Simulation summary

HSE06 hybrid DFT run on Ca₂BiO₂(AsO₄) [Cmc2₁] finished: theoretical lowest direct bandgap = 4.58 eV, theoretical band gap with SOC = 4.16 eV
HSE06 hybrid DFT run on AlSb [F-43m] finished: theoretical lowest direct bandgap = 2.24 eV, theoretical band gap with SOC = 1.55 eV; vs expt.: smallest direct gap = 2.3 eV (zincblende, 0 K, at zone centre), band gap = 1.6 eV
HSE06 hybrid DFT run on Zn₂GaO₂N [Cmc2₁] finished: theoretical lowest direct bandgap = 2.38 eV, theoretical band gap with SOC = 2.38 eV
HSE06 hybrid DFT run on Ba₃AlN₃ [P6₃/m] finished: theoretical lowest direct bandgap = 1.20 eV, theoretical band gap with SOC = 1.11 eV
HSE06 hybrid DFT run on NaZnAs [P4/nmm] finished: theoretical lowest direct bandgap = 1.22 eV, theoretical band gap with SOC = 1.12 eV
HSE06 hybrid DFT run on Li₂TeCl₆ [P3̄1m] finished: theoretical lowest direct bandgap = 3.30 eV
r2SCANh run on hexagonal antiperovskite Ba₃SbN finished: theoretical lowest direct bandgap = 1.60 eV, theoretical band gap with SOC = 1.49 eV, crystallographic density Dx = 5.46 g/cm³, energy relative to competing phases = -122 meV per atom
HSE06 hybrid DFT run on PbB₄O₇ [Pmn2₁] finished: theoretical lowest direct bandgap = 6.29 eV, theoretical band gap with SOC = 5.06 eV, crystallographic density Dx = 5.86 g/cm³, energy relative to competing phases = -35 meV per atom; vs expt.: density = 5.85 g/cm³
HSE06 hybrid DFT run on AgHg2GaS4 [I-42m] finished: theoretical lowest direct bandgap = 1.19 eV, theoretical band gap with SOC = 1.18 eV
HSE06 hybrid DFT run on Mg₂Cd₂Te₃Se [C2] finished: theoretical lowest direct bandgap = 2.31 eV, theoretical band gap with SOC = 2.07 eV
r2SCAN+rVV10 run on Rb₂TiO₃ [Cmce], no spin finished: theoretical lowest direct bandgap = 4.49 eV
HSE06 hybrid DFT run on La₂SF₄ [P3̄m1] finished: theoretical lowest direct bandgap = 5.44 eV, theoretical band gap with SOC = 5.00 eV, crystallographic density Dx = 4.16 g/cm³, energy relative to competing phases = 338 meV per atom
HSE06 hybrid DFT run on BaTe2F10 [C2/c] finished: theoretical lowest direct bandgap = 6.70 eV, theoretical band gap with SOC = 6.46 eV
HSE06 hybrid DFT run on TlV₃O₈ [P2₁/m] finished: theoretical lowest direct bandgap = 2.86 eV
HSE06 hybrid DFT run on ordered GeSe₀.₇₅S₀.₂₅ [P1̄] finished: theoretical lowest direct bandgap = 1.47 eV, theoretical band gap with SOC = 1.46 eV; vs expt.: GeSe0.75S0.25 (alloy, Pnma): band gap = 1.27 eV (nanostructure, diffuse reflectance)
HSE06 hybrid DFT run on Mg3Si2O5(OH)4 [P31m] finished: theoretical lowest direct bandgap = 6.28 eV